Calculated properties

Q: What does HSEsol give for BrFHg (Pnma)?
A: The calculated minimum direct band gap is 3.41 eV, the ρ is 6.69 g cm⁻³ and the energy relative to competing phases is 8 meV/atom.

Task: estimate the hybrid DFT (HSE06) result for scheelite-type GeO4Th.
Answer: calculated minimum direct band gap 6.08 eV

Q: What does hybrid DFT (HSE06) give for K2GeAs2 (Ibam)?
A: The calculated minimum direct band gap is 1.70 eV.

Task: estimate the hybrid DFT (HSE06) result for In2PtSe4 (C2/m).
Answer: calculated minimum direct band gap 2.00 eV

Task: estimate the DFT (r2SCAN) result for Rb4CuO4 (C2/m).
Answer: calculated minimum direct band gap 0.53 eV

As measured, SrTe (Fm-3m) has a smallest direct gap of 3.6 eV (optical spectroscopy) and a density of 4.83 g/cm³ (rock-salt).
Q: What does hybrid DFT (HSE06) give for NaCl-type SrTe?
A: The calculated minimum direct band gap is 3.29 eV and the ρ is 4.76 g cm⁻³.

Q: What does hybrid DFT (HSE06) give for BiCs2O4Sb (C2)?
A: The calculated minimum direct band gap is 3.30 eV.

Task: estimate the hybrid DFT (HSE06) result for Cl3CsSr (R-3).
Answer: calculated minimum direct band gap 6.53 eV

Task: estimate the r2SCAN+U result for CsFeO2 (I-4).
Answer: calculated minimum direct band gap 3.15 eV

In experiments on P2Se6Sn2 (P21/c), the band gap is 1.73 eV (single crystal).
Q: What does hybrid DFT (HSE06) give for P2Se6Sn2 (P21/c)?
A: The calculated minimum direct band gap is 2.04 eV.

Task: estimate the hybrid DFT (HSE06) result for Al2S4Zn (R3m).
Answer: calculated minimum direct band gap 1.74 eV

Task: estimate the hybrid DFT (HSE06) result for Cl2I3P (Pmmn).
Answer: calculated minimum direct band gap 2.55 eV

Q: What does DFT (r2SCAN) give for O9P3RbZn (R3)?
A: The calculated minimum direct band gap is 5.93 eV.

Measurements on CuGaS2 (I-42d) find a band gap of 2.53 eV (with an exciton binding energy of 29 meV added, extrapolated to 0 K, by photoluminescence, on a single crystal) and a density of 4.29 g/cm³ (chalcopyrite).
Task: estimate the HSEsol result for chalcopyrite CuGaS2.
Answer: calculated minimum direct band gap 2.20 eV, ρ 4.48 g cm⁻³ and energy relative to competing phases -115 meV/atom

Task: estimate the HSEsol result for Ca3Cl3KSi (Pm-3m).
Answer: calculated minimum direct band gap 0.88 eV, ρ 2.35 g cm⁻³ and energy relative to competing phases 51 meV/atom

Task: estimate the r2SCAN+U result for F5MnRb (C2/c).
Answer: calculated minimum direct band gap 2.39 eV

Q: What does r2SCANh give for F6MnSi (P312)?
A: The calculated minimum direct band gap is 6.43 eV and the ρ is 3.65 g cm⁻³.

In experiments on Br2Cd (R-3m), the band gap is 4.5 eV.
Q: What does hybrid DFT (HSE06) give for Br2Cd (Pnnm)?
A: The calculated minimum direct band gap is 3.13 eV.

Task: estimate the hybrid DFT (HSE06) result for Cu2NaO4Y (P4/mmm).
Answer: calculated minimum direct band gap 3.25 eV

Measurements on B2Ca3N4 (β, cubic, Im-3m) find a density of 2.511 g/cm³ (calculated from X-ray cell).
Task: estimate the r2SCANh result for B2Ca3N4 (Immm).
Answer: calculated minimum direct band gap 2.61 eV, ρ 2.69 g cm⁻³ and energy relative to competing phases 98 meV/atom

Task: estimate the DFT (r2SCAN) result for KNbWO6 (P2).
Answer: calculated minimum direct band gap 2.72 eV

Q: What does PBE0 give for F7LaZr (Cmcm)?
A: The calculated minimum direct band gap is 8.95 eV, the ρ is 3.38 g cm⁻³ and the energy relative to competing phases is 56 meV/atom.

Task: estimate the hybrid DFT (HSE06) result for Cs3RbSn4 (R3m).
Answer: calculated minimum direct band gap 1.23 eV

Experimentally, NaBiS2 (alloy, Fm-3m) has a band gap of 1.4 eV (nanostructure, optical absorption).
Q: What does hybrid DFT (HSE06) give for NaBiS2 (R-3m)?
A: The calculated minimum direct band gap is 2.25 eV.

Task: estimate the r2SCANh result for HfLuNbO6 (C2/c).
Answer: calculated minimum direct band gap 5.12 eV, ρ 8.67 g cm⁻³ and energy relative to competing phases 24 meV/atom

Q: What does hybrid DFT (HSE06) give for Ca4Zr3TiO12 (P-1)?
A: The calculated minimum direct band gap is 4.63 eV, the ρ is 4.51 g cm⁻³ and the energy relative to competing phases is 13 meV/atom.

When O5Pb2W (C2/c) is measured, the band gap is 3.4 eV (powder, UV/Vis reflectance edge).
Q: What does DFT (PBE) give for O5Pb2W (C2/m)?
A: The calculated minimum direct band gap is 3.28 eV.

Q: What does DFT (PBEsol) give for MgCdS2 (I-42d)?
A: The calculated minimum direct band gap is 2.10 eV.

Q: What does hybrid DFT (HSE06) give for Ba3Hf2O7 (I4/mmm)?
A: The calculated minimum direct band gap is 5.28 eV, the ρ is 7.72 g cm⁻³ and the energy relative to competing phases is -1 meV/atom.

Measurements on Bi2Mg3 (P-3m1) find a density of 5.945 g/cm³ (298 K).
Q: What does HSE06+D3 give for Bi2Mg3 (P-3m1)?
A: The calculated minimum direct band gap is 0.63 eV and the ρ is 6.27 g cm⁻³.

Q: What does hybrid DFT (HSE06) give for AuCN (P6mm)?
A: The calculated minimum direct band gap is 2.02 eV.

Task: estimate the hybrid DFT (HSE06) result for LiBiSe2 (R-3m).
Answer: calculated minimum direct band gap 1.54 eV